DFT results

ordered Ge0.5Si0.5O2 (P-421m) was studied in r2SCANh, where its computed minimum vertical band gap equals 4.370 eV.
Within PET-OMat-S (machine-learned potential), ordered Ge2.5Si0.5N4 (I-4) is found to have a VRH shear modulus G of 107.8 GPa, a VRH-averaged elastic modulus E of 272.5 GPa, a C11 of 280.8 GPa, a C12 of 150.6 GPa, a C13 of 148.1 GPa and a C33 of 280.7 GPa.
Within LDA, GaAl3As3Sb (Cm) (+4.5% shear strain between [001] and [010]) is found to have a mean nearest-neighbor separation of 2.453 Å, a minimum first-shell distance around As of 2.421 Å and a largest As–ligand distance in the first coordination shell of 2.496 Å.
Ir3Co3Al2 (P-6m2) was studied in PBEsol, where its formation energy from the elements equals -0.2 eV per atom.
Experiment gives NiSi (Pnma) a Debye temperature of 497 K (single crystal, calorimetric, T^3 term of the low-temperature specific heat). nickel monosilicide (Pmmn) was studied in optB88-vdW, where its transverse acoustic velocity vT in polycrystalline form equals 2.996 km s⁻¹ and its θD from the mean sound velocity equals 437.7 K.
VNbO4 (P-4m2) was studied in WC, where its mean density of states in a window of roughly ±0.2 eV centred on EF equals 0.278 states/eV per atom, its spin polarization around the Fermi energy equals 81.22 % and its highest spin magnetic moment among all atomic sites equals 1.587 μ_B.
Ti2Fe4SnC (P4/mmm) (at 8 GPa) was studied in revTPSS, where its volume per atom equals 11 Å³ per atom.
Within vdW-DF-C09, Ru5Ir (R32) (-3% uniaxial strain along [11-20]) is found to have a volume per atom of 13 Å³ per atom.
CaZn2 (Imma) was studied in LDA, where its volume per atom equals 19 Å³ per atom.
Within GFN1-xTB (tight binding), B3P2As (I-4m2) (+0.5% uniaxial strain along [100]) is found to have a lowest Γ-point phonon frequency excluding acoustic modes (imaginary reported as negative) of 191.0 1/cm.
Within GW (G0W0@PBE), HfSiC2 (P3m1) (-1.5% biaxial strain in the (11-20) plane) is found to have a computed E_gap of 1.2 eV.
InAlO3 (R-3c) was studied in HSE06, where its computed E_gap equals 3.6 eV.
AuTeI (P21/c) was studied in r2SCAN+D3(BJ) (remark: doubtful), where its orientationally averaged effective hole mass (harmonic average) equals 1.518 m_e.
CaScBiTe2Se2 (P2/m) was studied in PBE, where its orientationally averaged effective hole mass (harmonic average) equals 0.389 m_e.
Within PBE, tetragonal barium peroxide (-1.5% uniaxial strain along [110]) is found to have an orientationally averaged effective hole mass (harmonic average) of 2.909 m_e, a strain energy per atom of 1.386 meV/atom and a uniaxial stress (tension positive) of -1.798 GPa.
In the lab, SnSSe (alloy, P-3m1) shows a band gap of 1.59 eV (nanostructure, diffuse reflectance). 1T-SnSSe was studied in HSE06@PBE, where its computed E_gap equals 1.4 eV.
In the lab, SnSe2 (P-3m1) shows a smallest direct gap of 1.62 eV (optical measurement). Within r2SCAN, tin diselenide (I-42d) is found to have a computed minimum vertical band gap of 1.684 eV.
ordered Hg0.5Zn0.5Te (R3m) was studied in PBEsol, where its volume per atom equals 31 Å³ per atom.
Within r2SCAN, Li4Cu2Fe2O7 (C2/c) is found to have a magnetic moment per atom of 0.0 μB/atom.
Within PBEsol, a 2D slab of ScBiSb2Te6 (+1% biaxial strain in its plane) is found to have a mean nearest-neighbor separation of 2.946 Å, a separation of the outermost nuclei along the surface normal of 7.231 Å, a minimum first-shell distance around Bi of 2.966 Å and a largest Bi–ligand distance in the first coordination shell of 3.295 Å.
A 2D slab of NaGaSSe was studied in HSE06 (remark: doubtful: this k-mesh is coarse for a metal), where its WF equals 6.1 eV.
As measured, MgCl2 (P-3m1) has a volume of 22.68 Å³/atom (diffraction). Within PBE, magnesium chloride (P42/mnm) is found to have a volume per atom of 23 Å³ per atom.
Within r2SCAN, Ta2CN (P3m1) (-3% biaxial strain in the (0001) plane, other dimensions held) is found to have a mean nearest-neighbor separation of 2.000 Å, a minimum first-shell distance around C of 2.005 Å and a largest C–ligand distance in the first coordination shell of 2.037 Å.
ZrWO5 (Pm) (-4.5% biaxial strain in the (100) plane, other dimensions held) was studied in HSE06@PBE, where its computed minimum vertical band gap equals 4.365 eV.